Calculated properties

| crystal | symmetry | case | functional | remark | result | experiment |
|---|---|---|---|---|---|---|
| Ni2Cu2N | P4/mmm | Al substituting for Cu, 25% Al | DFT (PBEsol) | - | lattice parameter along the a axis 3.800 Å; lattice parameter c 3.648 Å; average distance from the dopant site to its 2 nearest neighbors 1.944 Å; atomic volume change ΔΩ/Ω0 1.766 % | - |
| zinc blende gallium monophosphide | - | - | r2SCAN meta-GGA | - | lattice parameter along the a axis 5.451 Å | a = 5.451 Å (cubic, 300 K) |
| MoWTa | #156 | - | BLYP | - | density of electronic states g(E) within roughly 0.4 eV on either side of the Fermi level 0.504 states/eV per atom | - |
| In3Ag4Au | #187 | Cd_In center (next to 12 In), sublattice concentration 1/12 | r²SCAN+SOC | doubtful | density of electronic states g(E) within roughly 0.4 eV on either side of the Fermi level 0.293 states/eV per atom | - |
| zinc monoxide (ZnO) | - | slab cut parallel to the (10-10) plane, ~8 Å thick, outermost O replaced by S | PBE+D4 | - | calculated energy band gap 0.00 eV | - |
| indium monobismuthide (InBi) | #129 | - | DFT (PBEsol) | - | atomic volume 29.2 Å³/atom | volume = 29.88 Å³/atom (diffraction) |
| Ge4Si | Imm2 | neutral Ge interstitial, 30-atom cell | HSE06 hybrid DFT | - | calculated maximum gap around the Fermi energy 0.545 eV | undoped Ge0.8Si0.2 (diamond, random alloy, Fd-3m): band gap = 0.85 eV (300 K) |
| GeSb2Se4 | #160 | 2D form, thickness 1 layer | MACE-MPA-0 (machine-learned potential) | doubtful: it includes the strain energy of another functional's geometry | formation energy -0.24 eV per atom | - |